DFT results

crystal & symmetry & case & functional & remark & result & expt. \\
\hline
SnSiGe2 & Pmm2 & - & GFN1-xTB (tight binding) & without LO-TO splitting & top zone-centre optical mode 339 cm^-1 & - \\
monoclinic Fe$_3$NiP$_4$ & Pm & uniaxial [100] strain of +1.5% & PBE & - & calculated electronic band gap 0.00 eV & - \\
mullite-type Al$_4$Bi$_2$O$_9$ & - & +2% equibiaxial strain in (001) & PBE & - & average electron effective mass 0.59 mₑ & - \\
orthorhombic MgO$_3$Zn$_2$ & Imm2 & under biaxial strain of +3% in the (001) plane, other dimensions fixed & PBE & without LO-TO splitting & top zone-centre optical mode 468 cm^-1 & - \\
NbFeCo3Cu3 & P-4m2 & -3.6% uniaxial strain along [001] & PBEsol & - & volume per atom 11.4 Å3/atom & - \\
Ga2AlP3 & P3m1 & +2.4% uniaxial strain along [1-100], other dimensions held & PET-OMat-S (machine-learned potential) & - & strain-induced change in total energy 5.382 meV/atom; uniaxial stress (tension positive) 3.411 GPa & - \\
hexagonal CFO$_3$RbZn & P-6m2 & - & HSE06@PBE & - & calculated lowest direct bandgap 2.760 eV & - \\
orthorhombic HfO$_8$SiTi$_2$ & Pmmm & under 7.5 GPa & r2SCAN & - & lattice constant a 2.941 Å; lattice parameter b 6.391 Å; lattice parameter c 6.436 Å; density ρ 5.907 g cm⁻³; average nearest-neighbor distance 1.884 Å & - \\
monoclinic FLi$_2$MnO$_2$ & Cc & +2% equibiaxial strain in (001) & HSEsol & - & total magnetic moment per atom 0.67 μB per atom & - \\
PbGeTi2O6 & I4mm & -3% biaxial strain in the (001) plane & PBE & doubtful & average electron effective mass 1.43 mₑ & - \\
cubic AuZn$_3$ & Pm-3m & - & PW91 & - & volume per atom 15.2 Å3/atom & AuZn3 (Pm-3n): volume = 15.43 Å³/atom (diffraction) \\
rhombohedral FH$_6$NaO$_6$Te & R3 & uniaxial [0001] strain of -1.6% & PET-OMAD-S (machine-learned potential) & - & volume per atom 9.4 Å3/atom & - \\
Rb2KInF6 & Fm-3m & +2.4% biaxial strain in the (001) plane & PBE & - & calculated electronic band gap 5.37 eV & - \\
orthorhombic NaO$_3$Ta & Pnma & uniaxial [001] strain of -1% & HSE06@PBE & - & calculated lowest direct bandgap 4.422 eV & unstrained NaO3Ta (perovskite, Pnma): band gap = 4.0 eV (approximate) \\
trigonal Hf$_2$SSe$_2$Te & P3m1 & - & PBE+D3(BJ) & - & lattice constant a 3.710 Å; lattice parameter c 12.34 Å; density ρ 7.612 g cm⁻³; average nearest-neighbor distance 2.658 Å; min. Hf–1NN distance 2.551 Å; d$_{max}$ from Hf to its first coordination shell 2.875 Å & - \\
monoclinic GePd$_4$Si$_3$ & P2$_1$ & - & SCAN & doubtful: it includes the strain energy of another functional's geometry & heat of formation -0.56 eV/atom & - \\
monoclinic AlGaSb$_2$ & Cm & - & MACE-MPA-0+D3(BJ) (machine-learned potential) & - & heat of formation -0.10 eV/atom & - \\
trigonal Ge$_3$Sn & P-3m1 & +0.8% equibiaxial strain in (0001) & RPBE & - & strain-induced change in total energy 1.183 meV/atom; average in-plane normal stress (+ tensile, − compressive) 0.893 GPa & - \\
BaMnGe & P4/nmm & - & PBE & - & volume per atom 29.6 Å3/atom & volume = 26.93 Å³/atom (diffraction) \\
trigonal Nb$_3$O$_9$Pb$_2$Sn & P-3m1 & +1.6% equibiaxial strain in (0001) & optB88-vdW & - & mean density of states in a window of roughly ±0.4 eV centred on E$_F$ 0.354 states/eV per atom & - \\
orthorhombic Si$_2$TiV & Cmmm & +3% axial strain along [001] at fixed cross-section & PBEsol & - & mean density of states in a window of roughly ±0.2 eV centred on E$_F$ 0.675 states/eV per atom; mean Fermi speed 3.181 10⁵ m/s; strain-induced change in total energy 9.898 meV/atom; uniaxial stress (tension positive) 7.535 GPa & - \\
MgZnO2 & P-4m2 & - & GW (G0W0 from PBE) & - & calculated electronic band gap 3.76 eV & MgZnO2 (alloy, P63mc): band gap = 4.5 eV (film) \\
Y2Re4SiGeC2 & Amm2 & +1.6% biaxial strain in the (001) plane & PBE & - & mean density of states in a window of roughly ±0.2 eV centred on E$_F$ 0.513 states/eV per atom; strain-induced change in total energy 7.126 meV/atom; average in-plane normal stress (+ tensile, − compressive) 4.659 GPa & - \\
tetragonal Ge$_2$LuNi$_2$ & I4/mmm & - & PET-OMat-S (machine-learned potential) & - & heat of formation -0.64 eV/atom & - \\